Calculated properties

ScHOSe (space group P21/m, monoclinic) by r2SCAN meta-GGA (remark: without LO-TO splitting) -> highest optical phonon frequency at Γ 3609 cm-1
Hf2N2S (space group Immm, orthorhombic) by HSE06 hybrid DFT -> E_f -1.9 eV atom⁻¹
SrCo2CuO4 (space group P4/mmm, tetragonal) by SevenNet-l3i5 (machine-learned potential) (remark: doubtful: the cell and its end members may not have kept one structure) -> E_mix (ref. SrCu3O4 and SrCo3O4, both P4/mmm) 41.42 meV/atom
hcp iron, +1.5% biaxial strain in the (11-20) plane by DFT-LDA -> calculated energy gap 0.0 eV [lab value: unstrained Fe (Im-3m): band gap = 0 eV (a metal, no gap)]
Ga7P2As4Sb (space group R3m) by r2SCAN meta-GGA -> crystal density 5.046 g/cc, average distance from each atom to its closest neighbor 2.429 angstrom, lattice parameter a 4.011 angstrom, lattice parameter c 68.84 angstrom, average distance from the Ga site to its 4 nearest neighbors 2.458 angstrom
ZnCdSi2P3As (space group P1, triclinic) by HISS -> calculated energy gap 2.3 eV
Hf4IrAu (space group P4/mmm) by HSE06 hybrid DFT -> single-crystal elastic constant C33 196.0 GPa, single-crystal elastic constant C44 92.20 GPa, Hill-averaged Poisson ratio 0.299, polycrystalline longitudinal sound velocity 3.982 km s⁻¹, transverse sound velocity v_t of the polycrystalline aggregate 2.132 km s⁻¹, Debye temperature (elastic) 262.6 K
lithium aluminum oxide (LiAlO2) (space group P3m1, trigonal) by r2SCAN meta-GGA -> calculated minimum direct band gap 6.739 eV
Sc4P3Se (space group I4/mmm, tetragonal) by LAK -> average DOS within approximately ±0.2 eV of the Fermi level 0.235 states/eV per atom
Ba2AlO3Cl (space group P4/nmm, tetragonal) by sX-LDA -> calculated energy gap 4.4 eV
rubidium niobate (RbNbO3) (space group P4mm, tetragonal) by r2SCAN meta-GGA -> highest Γ-point phonon frequency of the simulation cell 899.1 cm-1
NaTi2BiO6 (space group R3) by HSE12s -> calculated energy gap 4.2 eV [lab value: Bi0.5Na0.5TiO3 (rhombohedral perovskite, R3c): band gap = 3.3 eV]
IrNi2InB (space group P4/mmm, tetragonal) by HSE06 hybrid DFT -> E_f -0.3 eV atom⁻¹
Rb2Sb2STeSe2 (space group P1, triclinic) by DFT-LDA (remark: doubtful: it includes the strain energy of another functional's geometry) -> E_f -0.6 eV atom⁻¹
BaZnGa (space group Imm2, orthorhombic) by BLYP (remark: doubtful: it includes the strain energy of another functional's geometry) -> E_f -0.4 eV atom⁻¹
AgCdIrH6 (space group F-43m, cubic), on the lattice of NaCdIrH6 by BLYP+D3(BJ)+SOC (remark: without LO-TO splitting) -> highest optical phonon frequency at Γ 2078 cm-1